optPBE-vdW gives Cu2HgSnS4 (I-42m, No. 121) (remark: without LO-TO splitting) a highest optical phonon frequency at Γ of 315 cm^-1.
TPSS predicts that vanadium nitride (VN) (P-62m, No. 189) has an average DOS within approximately ±0.2 eV of the Fermi level of 0.308 states/eV per atom.
EAM (force field) predicts that Co2FeAl (Fm-3m, No. 225) (-3% equibiaxial strain in (001), other strain components zero) has an energy relative to the unstrained structure of 27.43 meV per atom and an average in-plane stress (tensile positive) of -12.82 GPa.
r2SCAN+D3(BJ) predicts that Sb4S4I3Cl (Cm, No. 8) has a me* of 0.44 mₑ.
OFR2 predicts that tungsten (W) (Im-3m, No. 229) has an average volume per atom of 16 Å^3/atom. Experiment gives it a volume of 15.85 Å³/atom (diffraction).
RPA@r2SCAN gives Na3NbS2Se2 (Fmm2, No. 42) a heat of formation of -1.2 eV per atom.
r2SCAN gives HfAuCu (P4/nmm, No. 129) (at the lattice parameters of HfPdCu) an average DOS within approximately ±0.2 eV of the Fermi level of 0.432 states/eV per atom, a Drude plasma energy ħω_p averaged over directions of 3.021 eV, a free-carrier plasma energy in the ab plane of 3.386 eV, an intraband plasma energy for polarisation parallel to the c axis of 2.107 eV, a directionally averaged resistivity–mean free path product of 22.73 10⁻¹⁶ Ω m² and a basal-plane resistivity scaling figure of merit (ρ0λ) of 18.29 10⁻¹⁶ Ω m².
r2SCAN gives PdSbAs (Pmn21, No. 31) an average volume per atom of 21 Å^3/atom.
HSEsol gives corundum-type V2O3 (R-3c) (-3.6% biaxial strain in the (10-10) plane) an average volume per atom of 10 Å^3/atom. As measured, unstrained V2O3 (R-3c) has a volume of 9.86 Å³/atom (diffraction).
PET-OMat-S (machine-learned potential) predicts that Ta3Cu2 (I4/mmm, No. 139) (remark: without LO-TO splitting) has a highest optical phonon frequency at Γ of 191 cm^-1.
LDA predicts that LaH2Br (R-3m, No. 166) (remark: without LO-TO splitting) has a highest optical phonon frequency at Γ of 1125 cm^-1.
HSE03 gives MgS2 (Pa-3) a calculated band gap Eg of 3.3 eV.
PET-OMat-S (machine-learned potential) predicts that Nb2RuNi (P4/mmm) has a K0 of 204 GPa.
GFN1-xTB (tight binding) predicts that Sn2Ge5C (Cmm2, No. 35) ((100) in-plane biaxial strain of -0.8%) (remark: without LO-TO splitting) has a highest optical phonon frequency at Γ of 433 cm^-1.
PBEsol gives zinc-blende beryllium sulfide a static relative permittivity of 7.
vdW-DF-cx gives Ti4Nb4SeS3 (I4mm, No. 107) (remark: doubtful: it includes the strain energy of another functional's geometry) a ΔE_mix vs. P4/nmm TiNbSe and P4/nmm TiNbS of 5.216 meV per atom.